Simulation summary

With PBE0, we obtain for LiAsSe2 in R3m a calculated smallest direct gap of 2.415 eV. Experiment gives LiAsSe2 (Cc) a band gap of 1.11 eV (powder).

With r²SCAN+D3(BJ), we obtain for zinc silicon nitride (ZnSiN2) in R3m a volume of 10.4 Å³ per atom.

With mBEEF, we obtain for BeNaP in P4/nmm a formation energy of -0.57 eV per atom.

Calculations on AgGaC4P2N2 in Cmm2 with GGA-PBEsol yield a formation energy of 0.82 eV per atom.

With rVV10, we obtain for tritin tetroxide (Sn3O4) in P2_1/c (under biaxial strain of +3.6% in the (100) plane) a lowest optical phonon at the zone centre (negative if imaginary) of 70.18 cm⁻¹.

Calculations on F in P63/m (at 1 GPa) with evGW@r²SCAN yield a calculated smallest direct gap of 13.91 eV.

Calculations on TiScNO2 in I2_12_12_1 with TM yield a volume of 10.9 Å³ per atom.

With GGA-PBEsol, we obtain for wolframite-type indium vanadate in P2/c (under biaxial strain of -0.75% in the (100) plane) a calculated smallest direct gap of 1.704 eV.

Calculations on GaNaSe2 in R-3m with WC yield a calculated smallest direct gap of 0.873 eV.

Calculations on ordered In1.5Al0.5Se3 in R3 with MACE-MPA-0 (machine-learned potential) yield a lowest optical phonon at the zone centre (negative if imaginary) of 35.95 cm⁻¹.

With r²SCAN, we obtain for Cu2GeSSe2 in Cmc2_1 (under biaxial strain of +1.2% in the (010) plane) an energy relative to the unstrained cell of 2.380 meV/atom and a mean in-plane stress, positive in tension of 1.541 GPa.

Calculations on ZrInNaF6 in P312 (using the NaInTiF6 cell parameters) with HSE yield a calculated band gap of 5.42 eV.